| Crystal | Space group | Case | Theory | Remark | Result | observed |
|---|---|---|---|---|---|---|
| ZnZrMg | P4/nmm | - | HSE12s | - | density of electronic states g(E) within roughly 0.2 eV on either side of the Fermi level 0.516 states/eV per atom | - |
| Ga5P3Se3 | Pmm2 | - | PET-OMAD-S (machine-learned potential) | - | bulk modulus B_0 53 GPa | - |
| rock-salt ScN | Fm-3m | - | WC | - | density of electronic states g(E) within roughly 0.2 eV on either side of the Fermi level 0.029 states/eV per atom | - |
| Hg4MgSTe4 | I-4m2 | at p = 1.5 GPa | PET-OMat-S (machine-learned potential) | - | wavenumber of the lowest-lying optical phonon at the Brillouin zone centre (negative if imaginary) 13.91 cm^-1 | - |
| SiTe2 | P21/c | - | HSEsol+SOC | - | calculated direct gap E_g,dir 1.716 eV | - |
| scheelite lutetium vanadate | - | - | SCAN | - | calculated band-gap energy 3.0 eV | LuVO4 (I41/amd): band gap 3.87 eV (luminescence excitation spectra) |
| Rh2IrRuCa4N4 | Fmmm | - | r²SCAN | - | V/N 16 A^3/atom | - |
| Hf2Cl4IBr3 | P1 | - | HSE06+D3 | - | mean nearest-neighbour distance of I 2.670 Å | - |
| ZrHfH4 | P4/mmm | - | LAK | - | density of electronic states g(E) within roughly 0.4 eV on either side of the Fermi level 0.197 states/eV per atom | - |
| AlScCs2Te4 | C2 | ε_biax = +1% in the (001) plane | r²SCAN | - | strain energy E_s 0.577 meV per atom; avg. in-plane stress (+ = tension) 0.202 GPa | - |
| MoTiS3Se | P3m1 | - | rVV10 | - | density of electronic states g(E) within roughly 0.2 eV on either side of the Fermi level 0.425 states/eV per atom; Voigt–Reuss–Hill shear modulus 24.69 GPa; E_Hill 63.72 GPa; elastic tensor component C11 162.6 GPa; elastic tensor component C12 52.54 GPa; elastic tensor component C13 13.72 GPa | - |
| Cu2SrSiS3Se | P1 | - | HSE | - | ΔH_f -1.0 eV atom⁻¹ | - |
| BaIrF6 | R-3m | - | DFT-LDA | - | ΔH_f -2.9 eV atom⁻¹ | - |
| silver tetrathiotungstate (Ag2WS4) | I-42m | - | DD-r²SCANH | - | calculated band-gap energy 2.4 eV | - |
| GaInCd2Ag4 | Cmmm | - | HSE | - | density of electronic states g(E) within roughly 0.2 eV on either side of the Fermi level 0.229 states/eV per atom | - |
| CsRbBr2F2 | I4mm | at 4 GPa | r²SCAN | - | lattice parameter a 3.955 Å; lattice constant c 19.37 Å; theoretical density 4.562 g/cm³; average nearest-neighbor distance 2.516 Å; shortest Br–X distance (X in the first shell) 2.319 Å; maximum first-shell bond length around bromine 2.626 Å | - |
| Au2Nb | P6/mmm | - | r²SCAN | - | V/N 17 A^3/atom | volume 16.89 Å³/atom (diffraction) |
| Mo6SiAs | Pm-3 | - | GGA-PBEsol | - | wavenumber of the lowest-lying optical phonon at the Brillouin zone centre (negative if imaginary) 127.0 cm^-1; λ_ep 0.498; electron mean free path at 300 K 6.162 nm | - |
| In2Ni | P4/mmm | - | SevenNet-0 (machine-learned potential) | - | Voigt–Reuss–Hill shear modulus 19.11 GPa; E_Hill 53.46 GPa; elastic tensor component C11 116.4 GPa; elastic tensor component C12 58.30 GPa; elastic tensor component C13 76.81 GPa; elastic tensor component C33 149.6 GPa | - |
| Cd6S5Se | P-3m1 | - | r²SCAN | - | ΔH_f -0.7 eV atom⁻¹ | - |
| hafnium disulphide (HfS2) | R-3m | - | optB88-vdW | - | wavenumber of the lowest-lying optical phonon at the Brillouin zone centre (negative if imaginary) 123.8 cm^-1 | - |
| Bi2In2Se5 | P-3m1 | ε_biax = -4.5% in the (0001) plane | BEEF-vdW | - | V/N 28 A^3/atom | - |
| La2Ru4ZnSn3 | P-4m2 | - | GGA-PBEsol | - | V/N 21 A^3/atom | - |
| NiV | Cmmm | cell parameters taken from VRh | HSE | without LO-TO splitting | top zone-centre optical mode 239 cm^-1 | - |